At the hybrid DFT (HSE06) level, barium magnesium phosphide (BaMg2P2) (#139) shows a computed lowest direct band-gap energy E_dir of 1.961 eV and a hole conductivity effective mass (directional harmonic mean) of 0.509 m_0.
According to PET-MAD-S 1.6 (machine-learned potential), zirconium tungsten carbide (Zr2WC2) (#127) has a bulk modulus of 205 GPa.
At the BEEF-vdW level, calcium cadmium nitride (Ca6Cd2N) (#225) (-0.5% equibiaxial strain in (111)) shows an average volume per atom of 29 Å³/atom.
At the LAK level, the In-Mn-Rh compound InMn2Rh3 (#123) (-0.8% strain applied along the [001] axis) shows a net magnetization of 1.5 μB per atom.
At the rVV10 level, AuBF5 (P4/n) (remark: without LO-TO splitting) shows a highest phonon wavenumber at q = 0 (without LO–TO splitting) of 980 1/cm.
At the DFT (r2SCAN) level, Ti2Mn2Ni2GaAl (P-4m2) shows an isotropic shear modulus μ (Hill approximation) of 113.3 GPa, an aggregate Young's modulus Y (VRH) of 283.3 GPa, an elastic tensor component C11 of 344.9 GPa, an elastic tensor component C12 of 100.6 GPa, an elastic tensor component C13 of 121.4 GPa and an elastic tensor component C33 of 324.4 GPa.
At the SevenNet-l3i5 (machine-learned potential) level, LiFe2B2 (I4/mmm) shows a bulk modulus of 159 GPa.
According to DFT (r2SCAN), Heusler FeCo2Si (+3% strain applied along the [111] axis) has a net magnetization of 1.5 μB per atom. When unstrained FeCo2Si (Fm-3m) is measured, the saturation moment per atom is 1.468 μB.